Calculated properties

Q: What does DFT-PBEsol give for MgIrNi2C in P4/mmm?
A: The resistivity ρ at 300 K is 35 uOhm cm.

Task: estimate the DFT (LDA) result for Ti4Pt4Si3Ge in P-43m.
Answer: conduction-band effective mass 0.51 m₀

Task: estimate the DFT-PBEsol result for BaSr in Pmmn.
Answer: density of states within about 0.2 eV of the Fermi energy 1.475 states/eV per atom, average Fermi velocity 2.043 10⁵ m/s, directionally averaged bare plasma frequency 1.786 eV and (ρλ)_avg over directions 36.22 10⁻¹⁶ Ω m²

Task: estimate the DFT-HSE06 result for chalcopyrite CuGaTe2.
Answer: minimum optical phonon frequency ω_min at the Γ point (imaginary modes negative) 57.72 cm⁻¹

Q: What does r2SCAN+rVV10 give for Al3Ni2 in Immm (biaxial ε∥ = +1%, (100) plane)?
A: The density of states within about 0.2 eV of the Fermi energy is 0.420 states/eV per atom, the E_strained − E_unstrained is 2.129 meV/atom and the mean in-plane stress (negative in compression) is 2.552 GPa.

Task: estimate the HISS result for ScInGa2N4 in C2/m.
Answer: calculated band gap 3.6 eV

Task: estimate the DFT-HSE06 result for Zn2SbTe in P-6m2.
Answer: E_f 0.0 eV atom⁻¹

Measurements on GaTaO4 (P2/c) find a band gap of 4.61 eV (powder, diffuse reflectance).
Q: What does evGW@r2SCAN give for wolframite-type GaTaO4?
A: The calculated band gap is 6.0 eV.